First-principles data

According to r2SCAN, LaPdGaN [P4/nmm] has a mean atomic volume of 17.6 Å³ per atom.

Experiment gives Ca2AuN (Cmcm) a volume of 19.89 Å³/atom (diffraction). At the PBEsol level, the calcium gold nitride Ca2AuN [Cmcm, orthorhombic] shows a mean atomic volume of 19.2 Å³ per atom.

At the r2SCAN level, the tantalum niobium carbide Ta2Nb2C3 [R3m, rhombohedral] (superlattice with 4/4 periodicity) shows a mean atomic volume of 12.4 Å³ per atom.

At the PBEsol level, Hf2ZrTiC2Si2 [P1] (2 + 2 superlattice) shows a mean atomic volume of 14.6 Å³ per atom.

At the rev-vdW-DF2 level, Sn2SeS [P-1] (4 + 4 superlattice) shows a mean atomic volume of 25.6 Å³ per atom.

At the SevenNet-0 (machine-learned potential) level, Ti2FeCoNi2GaAl [Pmm2] (1 + 1 superlattice) shows a mean atomic volume of 12.5 Å³ per atom.

At the PBEsol level, the yttrium gallium carbide Y3GaC [Pm-3m, cubic] shows a mean atomic volume of 22.2 Å³ per atom.

At the PBEsol level, CrC [P63/mmc] shows a mean atomic volume of 8.1 Å³ per atom.

Experiment gives BiInO3 (Pna21) a volume of 13.99 Å³/atom (diffraction). At the PBEsol level, the bismuth indium oxide BiInO3 [P63/mmc, hexagonal] shows a mean atomic volume of 15.2 Å³ per atom.

According to r2SCAN+SOC, ordered Zr0.5Ti0.5PtSi2 [C2/m, monoclinic] (superlattice with 2/2 periodicity) has a mean atomic volume of 15.9 Å³ per atom.

Experimentally, PbS (Fm-3m) has a volume of 26.06 Å³/atom (250 K, diffraction). According to WC, galena (PbS) has a mean atomic volume of 26.1 Å³ per atom.

According to r2SCAN, the thorium lead sulfide ThPbS3 [P21/m, monoclinic] has a mean atomic volume of 25.8 Å³ per atom.

According to PBEsol, CrV2C [Cmcm] has a mean atomic volume of 10.1 Å³ per atom.

At the r2SCAN level, NiPtAl4 intermetallic [Pmmn, orthorhombic] (superlattice with 2/2 periodicity) shows a mean atomic volume of 16.0 Å³ per atom.

At the PET-OMat-S (machine-learned potential) level, MnPd2Pt2Ni3 intermetallic [P4/nmm, tetragonal] (superlattice with 2/2 periodicity) shows a mean atomic volume of 13.6 Å³ per atom.

According to PBEsol, Zr2Ti2Ag intermetallic [Cmme, orthorhombic] (superlattice with 2/2 periodicity) has a mean atomic volume of 18.8 Å³ per atom.

At the MACE-MPA-0 (machine-learned potential) level, Pt2Ag intermetallic [P-3m1, trigonal] shows a mean atomic volume of 16.2 Å³ per atom.

According to SevenNet-0 (machine-learned potential), MgNiPdSi2Sr [P2/m, monoclinic] (superlattice with 1/1 periodicity) has a mean atomic volume of 18.7 Å³ per atom.

According to MACE-MPA-0 (machine-learned potential), Rh8CuNi intermetallic [P4/mmm, tetragonal] (superlattice with 1/1 periodicity) has a mean atomic volume of 13.7 Å³ per atom.

At the PBEsol level, SrCo2Ga intermetallic [Pmmn, orthorhombic] shows a mean atomic volume of 19.4 Å³ per atom.

According to PBEsol, the copper nickel oxide CuNiO2 [Pmmm, orthorhombic] (superlattice with 1/1 periodicity) has a mean atomic volume of 10.2 Å³ per atom.

According to AM05, NaAgCdSeS [P3m1] (3 + 3 superlattice) has a mean atomic volume of 22.3 Å³ per atom.

At the PBEsol level, ordered ScHf2As0.5P0.5 [Amm2, orthorhombic] (superlattice with 1/1 periodicity) shows a mean atomic volume of 19.4 Å³ per atom.

According to HISS, the cesium aluminum bismuth hydride CsAlBiH [P3m1, trigonal] has a mean atomic volume of 30.0 Å³ per atom.